chromium telluride CrTe [I-4m2]
functional: DFT (r2SCAN)
remark: not the ground state
volume per atom: 27.4 Å³/atom
lab value: CrTe (P63/mmc): volume = 21.31 Å³/atom (diffraction)

gold chloride AuCl3 [P21/c], under 8 GPa pressure
functional: MACE-MPA-0+D3(BJ) (machine-learned potential)
volume per atom: 20.3 Å³/atom
lab value: AuCl3 (P21/c) at ambient pressure: volume = 26.81 Å³/atom (diffraction)

HgBe4SSe4 [R3m]
functional: TPSS
volume per atom: 18.9 Å³/atom

HfMoNb [P3m1]
functional: SCAN+rVV10
volume per atom: 17.9 Å³/atom

B2 PdIn
functional: MACE-MPA-0 (machine-learned potential)
volume per atom: 17.8 Å³/atom

VMn3 [Pm-3m]
functional: DFT-PBEsol
volume per atom: 11.0 Å³/atom

strontium zirconium platinum antimonide Sr2ZrPt3Sb4 [P-4m2], (001) in-plane biaxial strain of +2.4%
functional: CHGNet 0.3.0 (machine-learned potential)
remark: doubtful: it relaxed to a cell whose proportions differ from the given one's by over 8%
volume per atom: 24.8 Å³/atom

In5Ga3Te4Se4 [P3m1]
functional: rev-vdW-DF2
volume per atom: 31.0 Å³/atom

HfSn3S6Se2 [P3m1], +1.5% biaxial strain in the (10-10) plane
functional: HSE06+D3
volume per atom: 24.8 Å³/atom

Ga2Al5P4As3 [R3m], (10-10) in-plane biaxial strain of +0.5%
functional: DFT-PBEsol
volume per atom: 21.6 Å³/atom

intermetallic Y4AgZn [P4/mmm]
functional: SCAN
volume per atom: 26.8 Å³/atom

L21 MnCo2Al
functional: DFT-PBEsol
volume per atom: 11.1 Å³/atom

CdZn5STe3Se2 [Pm]
functional: PET-OMat-S (machine-learned potential)
volume per atom: 26.9 Å³/atom

intermetallic Nb5Ag [Cmmm], ε_[001] = +1.6%, uniaxial
functional: DFT (r2SCAN)
volume per atom: 17.9 Å³/atom

4H-GeC [P63mc], -3% uniaxial strain along [0001]
functional: DFT (r2SCAN)
volume per atom: 11.6 Å³/atom

hcp Rh [P63/mmc]
functional: DFT-PBEsol
volume per atom: 13.7 Å³/atom
lab value: Rh (Fm-3m): volume = 13.75 Å³/atom (diffraction)

zirconium sulfide ZrS3 [Cmcm], ε_[001] = +1.5%, uniaxial
functional: r2SCAN+D3(BJ)
volume per atom: 21.3 Å³/atom

Ag2SiS3 [Cc]
functional: DFT (r2SCAN)
volume per atom: 21.1 Å³/atom

ordered Cs0.5Rb0.5O [C2], ordered C2 structure with 62% unlike-atom pairs
functional: SevenNet-l3i5 (machine-learned potential)
volume per atom: 24.9 Å³/atom

La8Pt2Se2TeS3 [C2/m], (100) in-plane biaxial strain of -2.25%
functional: PET-OMAD-S (machine-learned potential)
volume per atom: 26.0 Å³/atom

weberite-type La3NbO7 [Pnma], (100) in-plane biaxial strain of +1.2%
functional: DFT (r2SCAN)
volume per atom: 15.4 Å³/atom
lab value: unstrained La3NbO7 (Pnma): volume = 14.94 Å³/atom (diffraction)

CrB-type NbB, (001) in-plane biaxial strain of +1.5%
functional: rSCAN
volume per atom: 11.6 Å³/atom
lab value: unstrained NbB (Cmcm): volume = 11.39 Å³/atom (diffraction)

niobium titanium carbide Nb4TiC3 [P63/mmc], under 4 GPa pressure
functional: GAM
volume per atom: 12.8 Å³/atom

Zr4AlSiC2 [P-6m2]
functional: DFT-PBEsol
volume per atom: 16.4 Å³/atom

ordered GeSe0.25Te0.75 [Pm], under 6 GPa pressure
functional: PET-MAD-S 1.6 (machine-learned potential)
volume per atom: 23.6 Å³/atom

GaAlBSb3 [Cm]
functional: PET-OMat-S (machine-learned potential)
volume per atom: 25.8 Å³/atom

intermetallic Mo2Al3 [I4/mmm]
functional: rev-vdW-DF2
volume per atom: 15.3 Å³/atom

cubic antiperovskite Ba3SnO, under 6 GPa pressure
functional: r2SCAN+SOC
volume per atom: 29.1 Å³/atom
lab value: Ba3SnO (Pm-3m) at ambient pressure: volume = 32.34 Å³/atom (diffraction)

barium gallium niobium oxide Ba2GaNbO6 [P4/mmm], ε_[100] = -0.8%, uniaxial
functional: r2SCAN+D3(BJ)-ATM
volume per atom: 13.1 Å³/atom

yttrium boride YB6 [Pm-3m]
functional: DFT-PBEsol
volume per atom: 9.7 Å³/atom

silver copper sulfide Ag3CuS2 [I41/a], (001) in-plane biaxial strain of +1.6%
functional: SevenNet-0 (machine-learned potential)
volume per atom: 20.8 Å³/atom
lab value: unstrained Ag3CuS2 (I41/amd): volume = 18.41 Å³/atom (diffraction)

CS2 [Cmce], at 1 GPa
functional: PET-MAD-S 1.6+D3(BJ) (machine-learned potential)
volume per atom: 22.3 Å³/atom